DFT results

Within DFT-PBEsol, rhombohedral InGaSbBi (R3m) (remark: doubtful) is found to have a density of states N(E) averaged over approximately EF ± 0.4 eV of 0.122 states/eV per atom.
Within DFT-r2SCAN, the neutral Hg vacancy in orthorhombic Hg2K (Imma) (24-atom cell) is found to have a density of states N(E) averaged over approximately EF ± 0.4 eV of 0.442 states/eV per atom.
Na4TeSeO6 (P3) was studied in DFT-r2SCAN (remark: doubtful: it includes the strain energy of another functional's geometry), where its formation energy from the elements equals -1.59 eV per atom.
The (0001) surface of low quartz (silicon dioxide) (18.4 Å film) was studied in DFT-PBE, where its electron affinity (EA) equals 4.71 eV. In experiments on SiO2 (amorphous), the electron affinity is 0.9 eV (300 K, approximate).
Within DFT-PBE, the (010) surface of orthorhombic Ta2O5 (tantala) (Cmmm) (19.7 Å film) is found to have an electron affinity (EA) of 4.63 eV. Measurements on Ta2O5 (phase not stated) find an electron affinity of 3.3 eV.
monoclinic Si3Ge (Cc) was studied in DFT-PBEsol, where its cell volume per atom equals 18.7 Å³ per atom.
The (100) surface of monoclinic NiAl (nickel monoaluminide) (C2/m) (21.4 Å film) was studied in DFT-r2SCAN, where its E_vac − EF equals 4.54 eV. As measured, NiAl (CsCl structure (B2), Pm-3m) has a work function of 4.81 eV ((110) face, photoemission low-energy cutoff).
Within DFT-HSE06, an ultrathin sheet of GeSb2Te4 (GST124) is found to have a calculated maximum gap around the Fermi energy of 1.014 eV and a calculated ε(lowest unoccupied) − ε(highest occupied) of 1.014 eV.